First-principles data

As measured, CaB2O4 (Pccn) has a volume of 10.35 Å³/atom (diffraction). With r2SCAN, we obtain for B2CaO4(II) a volume of 10 Å³ per atom.